DFT results

PBEsol run on Cs2LiGaCl6 (Fm-3m) finished: V/N = 25 A^3/atom
PBE run on CuO (P4₂/mmc), +1.2% uniaxial deformation along [001] finished: V/N = 11 A^3/atom; vs experiment: unstrained CuO (C2/c): volume 10.13 Å³/atom (diffraction)
PET-OMAD-S (machine-learned potential) run on O₄SiTi (P-3m1) finished: V/N = 20 A^3/atom
PBE run on Li₅O₅Ta (C2/m), +0.8% uniaxial deformation along [100] finished: V/N = 10 A^3/atom
PET-OMat-S (machine-learned potential) run on alpha-MgPd₃ (I4/mmm) finished: V/N = 16 A^3/atom
PBEsol run on Br₈Cs₄FeLi (P4/mmm), +3% isotropic strain within the (001) plane finished: V/N = 44 A^3/atom
PBEsol run on Pd4Se (P-421c), +0.5% biaxial strain in the (001) plane finished: V/N = 15 A^3/atom
PBEsol run on AlGa₂In₂N₅ (Imm2), -1% isotropic strain within the (001) plane finished: V/N = 13 A^3/atom
MACE-MPA-0 (machine-learned potential) run on GeO₃Ti (Amm2) finished: V/N = 13 A^3/atom
PBE run on Al₄AsP₃ (Cm) finished: V/N = 21 A^3/atom
SCAN run on zinc-blende AlAs (F-43m) finished: V/N = 23 A^3/atom; vs experiment: volume 22.67 Å³/atom (diffraction)
MACE-MPA-0 (machine-learned potential) run on MoSi₈W₃ (P2/m), -2.4% isotropic strain within the (010) plane finished: V/N = 13 A^3/atom
SevenNet-0 (machine-learned potential) run on Co₄GeSi₃ (Pmc2₁) finished: V/N = 12 A^3/atom
SevenNet-l3i5 (machine-learned potential) run on Ga₃In₂Sb₅ (R3m), -2% isotropic strain within the (0001) plane finished: V/N = 32 A^3/atom
PBEsol run on C15 MgZn2 (Fd-3m), started as R32 finished: V/N = 16 A^3/atom; vs experiment: MgZn2 (P63/mmc): volume 16.23 Å³/atom (diffraction)
optB86b-vdW run on Ga₂N₅Sc₃ (I4/mmm) finished: V/N = 11 A^3/atom
PBEsol run on As₂BIn₂N (P3m1) finished: V/N = 19 A^3/atom
PBE run on GeHgLi₄O₄ (C2/m) finished: V/N = 11 A^3/atom
PBEsol run on O₂Si (Cmce), +0.5% uniaxial deformation along [010] finished: V/N = 17 A^3/atom; vs experiment: unstrained O2Si (P3221): volume 12.56 Å³/atom (diffraction)
MACE-MPA-0+D3(BJ) (machine-learned potential) run on chalcopyrite MgN₂Si, +1% uniaxial deformation along [001] finished: V/N = 11 A^3/atom
PET-OMat-S (machine-learned potential) run on Hg₂STe (P4/mmm), pressurized to 1 GPa finished: V/N = 25 A^3/atom
MACE-MPA-0 (machine-learned potential) run on O₆Si₂Ti (C222), pressurized to 4 GPa finished: V/N = 15 A^3/atom
PBEsol+D3(BJ) run on Al₄AsP₂Sb (Amm2) finished: V/N = 22 A^3/atom
PBE run on GeO₈Si₂Sn (Immm) finished: V/N = 10 A^3/atom